First-principles data

[HSE06+D3(BJ)] 1T-SiTe2 (space group P-3m1), -2.4% uniaxial strain along [1-100]: volume = 25.2 Å^3/atom
[LAK] Cu₇Cd (space group Fm3̄m), +1.5% [001] uniaxial strain: electronic DOS in a window of about ±0.2 eV centered on the Fermi energy = 0.298 states/eV per atom
[SevenNet-l3i5 (machine-learned potential)] MoAu₅ (space group P2/m), (001) biaxial strain, ε = -1.6%: ΔE vs. the undeformed cell = 1.276 meV/atom, avg. in-plane stress (+ = tension) = -0.729 GPa
[LDA] C₁₀H₄Br₄N₂ (space group Cc), at p = 4 GPa: effective mass of electrons = 2.25 mₑ
[HSE06] Re3Ir (space group Pm-3m), on the lattice of Mn3Ir: calculated electronic band gap = 0.00 eV
[HSE06+D3] SbPSe₄ (space group P1̄): effective mass of electrons = 0.48 mₑ
[PBEsol] CABB double perovskite, (111) biaxial strain, ε = +2%: mean electronic dielectric constant ε_∞ = 5.391, zero-frequency electronic refractive index (directional average) = 2.322, birefringence Δn (n_e − n_o) = -0.008
[r2SCAN] PbCdSe2 (space group P3m1): volume = 33.5 Å^3/atom
[LDA (VWN)] MgRh4CoGa2 (space group P4/mmm): calculated electronic band gap = 0.00 eV
[PET-OMat-S (machine-learned potential)] PbGe₁₁Si₂ (space group R3m): lowest zone-center optical phonon frequency (negative if imaginary) = 25.57 cm⁻¹
[rev-vdW-DF2] Ti2VS4Te2 (space group P3m1), on the lattice of W2VS4Te2: electronic DOS in a window of about ±0.2 eV centered on the Fermi energy = 0.539 states/eV per atom, spin polarization P close to the Fermi level = -3.14 %, highest spin moment of any atom = 0.725 Bohr magnetons
[PBEsol+DMFT] CoCu₂Al₂ (space group I4/mmm): largest long-lived d-shell local moment in the paramagnetic state = 1.258 Bohr magnetons, max. instantaneous d moment = 1.695 Bohr magnetons, mass enhancement factor = 3.730
[PBEsol] copper(I) dicyanamide (space group Pnma), (001) biaxial strain, ε = +1% (remark: doubtful): effective mass of electrons = 0.65 mₑ
[PBEsol] WV₂O₆ (space group C2), antiferromagnetic order between adjacent (110) planes: crystal density = 3.557 g/cc, average nearest-neighbor distance = 1.793 Å; vs measured: WV2O6 (P42/mnm): density = 6560 kg/m³
[vdW-DF2] Ti2WB2 (space group P4/mbm): formation energy per atom = -0.52 eV per atom
[HISS] V₄Pt (space group Fmmm), at p = 12 GPa: calculated electronic band gap = 0.00 eV
[r2SCAN] In₃AlGa₂As₃Sb₃ (space group P31m): unit-cell parameter a = 7.484 Å, c-axis lattice parameter = 7.118 Å, crystal density = 5.295 g/cc, average nearest-neighbor distance = 2.559 Å
[PBEsol] Np₃Se₄ (space group I4̄3d), +1.2% [001] uniaxial strain: electronic DOS in a window of about ±0.4 eV centered on the Fermi energy = 2.586 states/eV per atom, spin polarization P close to the Fermi level = 96.11 %, highest spin moment of any atom = 3.773 Bohr magnetons, ΔE vs. the undeformed cell = 1.368 meV/atom, applied uniaxial stress (σ > 0 for tension) = 1.615 GPa
[PBEsol] Hf₂RuGe (space group P2₁/m): electronic DOS in a window of about ±0.2 eV centered on the Fermi energy = 0.444 states/eV per atom
[rigid-ion Morse (force field)] ordered SrZr₀.₅Ti₀.₅O₃ (space group P4mm) (remark: doubtful): volume = 13.3 Å^3/atom
[r2SCAN] Sc2In2P3F3 (space group C2), -3% uniaxial strain along [010]: calculated minimum direct energy gap = 0.817 eV
[MS0] FePSe (space group Immm) (remark: doubtful: it includes the strain energy of another functional's geometry): formation energy per atom = 0.12 eV per atom
[PBEsol] nickel monophosphide (space group Cmcm): electronic DOS in a window of about ±0.4 eV centered on the Fermi energy = 0.470 states/eV per atom
[r2SCAN] AgNi₂IO₆ (space group R3) (remark: not the ground state): Hill shear modulus = 42.12 GPa, VRH Young's modulus = 115.0 GPa, elastic stiffness coefficient c11 = 233.3 GPa, elastic stiffness coefficient c12 = 127.5 GPa, elastic stiffness coefficient c13 = 93.75 GPa, elastic stiffness coefficient c33 = 194.0 GPa
[r2SCAN] BaHfN2O8 (space group P-3m1): formation energy per atom = -1.43 eV per atom
[PBEsol] Li2CP2 (space group I4/mmm): lowest zone-center optical phonon frequency (negative if imaginary) = 80.53 cm⁻¹
[PBEsol] titania (space group I4₁/amd): formation energy per atom = -2.99 eV per atom; vs measured: TiO2 (rutile, P42/mnm): formation enthalpy = -220.1 kcal/mol
[HSE06] Tl₂PdF₃Br (space group Amm2), +6.75% shear deformation between [001] and [100]: effective mass of electrons = 0.84 mₑ
[MACE-MPA-0 (machine-learned potential)] NaCuBi₂O₂Se₂ (space group P4̄m2): lowest zone-center optical phonon frequency (negative if imaginary) = -49.49 cm⁻¹
[PBEsol] Au₄Ga (space group I4̄2m): volume = 18.3 Å^3/atom
[HSE06] LaRu₂In₂B (space group P4/mmm): calculated electronic band gap = 0.00 eV
[PBEsol] CaAgSb (space group Pnma), (001) biaxial strain, ε = +1%: volume = 24.2 Å^3/atom; vs measured: unstrained CaAgSb (Pnma): volume = 24.75 Å³/atom (diffraction)